Computed values

1. MgHg2Te3 [P-3m1]: PET-OMAD-S (machine-learned potential) lowest Γ-point phonon frequency excluding acoustic modes (imaginary reported as negative) -28.23 cm-1
2. orthorhombic BaTiSb$_{2}$ [Cmcm, #63]: r2SCAN meta-GGA E$_{f}$ -0.8 eV/atom
3. rhombohedral ZnIn$_{4}$P$_{4}$S [R3m, #160]: r2SCAN meta-GGA E$_{f}$ -0.5 eV/atom
4. monoclinic Ga$_{3}$Al$_{2}$N$_{3}$P$_{2}$ [Cm, #8]: PET-OMat-S (machine-learned potential) Debye temperature derived from elastic moduli 577.3 K
5. trigonal CsSnBiBr$_{6}$ [P$\bar{3}$1m, #162]: HSE06 hybrid DFT V/N 44 Å³ per atom
6. monoclinic AuHg$_{2}$InS$_{4}$ [Cm, #8]: AM05 V/N 25 Å³ per atom
7. rhombohedral CaGeS$_{2}$O$_{8}$ [R$\bar{3}$m, #166]: r²SCAN0 calculated energy gap 5.9 eV
8. ScHfAu4Si2 [Amm2]: HSE06 hybrid DFT D(E) averaged from about 0.2 eV below to about 0.2 eV above E$_{F}$ 0.221 states/eV per atom
9. Ca2ZnTe3 [Immm]: DFT (PBEsol) v$_{t}$ (polycrystal) 1.568 km/s, Debye temperature derived from elastic moduli 172.1 K
10. orthorhombic In$_{3}$AlN$_{2}$As$_{2}$ [Pmm2, #25], same cell size and shape as In$_{3}$AlN$_{2}$P$_{2}$: r²SCAN-L calculated energy gap 0.0 eV
11. cubic Hg$_{2}$CaGe [Fm$\bar{3}$m, #225]: OFR2 E$_{f}$ -0.3 eV/atom
12. Lu1 P5 Y4 [I4/m], ε_biax = +1% in the (001) plane: WC D(E) averaged from about 0.2 eV below to about 0.2 eV above E$_{F}$ 0.111 states/eV per atom
13. orthorhombic V$_{4}$O$_{9}$ [Pnma, #62]: DFT (PBEsol) calculated energy gap 0.0 eV
14. Sn3PbTe4 [Pm-3m], at 1.5 GPa: M08-HX calculated energy gap 2.6 eV
15. HP-clinoenstatite magnesium metasilicate, [001]–[010] shear strain: +5.4%: DFT (PBEsol) (remark: doubtful) orientationally averaged effective hole mass (harmonic average) 2.582 m₀
16. Ta3Si [I-4]: r²SCAN+SOC V/N 17 Å³ per atom
17. rhombohedral SnPbAs$_{2}$ [R3m, #160], [11$\bar{2}$0]–[1$\bar{1}$00] shear strain: +3.6%: TPSS calculated energy gap 0.0 eV
18. cubic CoPTe [P2$_{1}$3, #198]: PBEsol+DMFT calculated energy gap 0.5 eV
19. Heusler TiCo$_{2}$Al [Fm$\bar{3}$m, #225], +3% strain applied along the [001] axis: LDA+SOC D(E) averaged from about 0.2 eV below to about 0.2 eV above E$_{F}$ 0.863 states/eV per atom, largest local magnetic moment (spin contribution) 0.009 Bohr magnetons; vs observed: unstrained TiCo2Al (Fm-3m): ordered moment 0.35 μB (for Co)
20. orthorhombic CAuClSe [Cmcm, #63], biaxial ε$_{∥}$ = -1%, (010) plane: SevenNet-0+D3(BJ) (machine-learned potential) (remark: doubtful: it relaxed to a cell whose proportions differ from the given one's by over 8%) total energy per atom referenced to zero strain 0.384 meV atom⁻¹, average of the two in-plane principal stresses (tension taken as positive) -0.184 GPa
21. CsRbSn2O3 [R-3m]: MACE-MPA-0+D3(BJ) (machine-learned potential) E$_{f}$ -1.6 eV/atom
22. orthorhombic titanium dichloride (TiCl$_{2}$) [Fmm2, #42], biaxial ε$_{∥}$ = +0.5%, (010) plane: OFR2 (remark: doubtful) orientationally averaged effective hole mass (harmonic average) 0.888 m₀
23. triclinic AuAlBrI$_{3}$ [P1, #1]: rVV10 calculated energy gap 2.1 eV
24. CaI6Li2Mg [R3, rhombohedral]: DFT (PBEsol) mass per unit volume 4.320 g/cc, average nearest-neighbour interatomic distance 2.920 Å, length of lattice vector a 7.395 Å, c 20.45 Å, mean I-site bond distance (CN = 4) 2.983 Å
25. monoclinic ReMoVSe$_{5}$Te [Cm, #8]: PET-OMat-S+D3(BJ) (machine-learned potential) V/N 20 Å³ per atom
26. orthorhombic TiSe$_{5}$ [Cmcm, #63], biaxial ε$_{∥}$ = +1.2%, (010) plane: HSE06+D3(BJ) calculated energy gap 0.0 eV
27. orthorhombic Sc$_{2}$CoNiZn$_{2}$ [Pmma, #51]: r2SCAN meta-GGA V/N 15 Å³ per atom
28. cubic BaCaSc$_{4}$O$_{8}$ [F$\bar{4}$3m, #216]: OFR2 orientationally averaged effective hole mass (harmonic average) 1.871 m₀
29. Rb2CoF4 [I4/mmm], no spin: rMS-RPBEl (remark: doubtful: it includes the strain energy of another functional's geometry) total energy with respect to the ferromagnetically initialised solution 854.7 meV per Co atom
30. tetragonal ordered Sn$_{0.5}$Si$_{0.5}$P [I$\bar{4}$2d, #122], same cell size and shape as ZnSiP$_{2}$: DFT (PBEsol) D(E) averaged from about 0.2 eV below to about 0.2 eV above E$_{F}$ 0.577 states/eV per atom
31. Y3Pd2Mg [P4/mmm], on the lattice of Y3Pd2Al: HSE06 hybrid DFT calculated energy gap 0.0 eV
32. Mg4IrPtAl2 [P-6m2], at 6 GPa: LAK V/N 17 Å³ per atom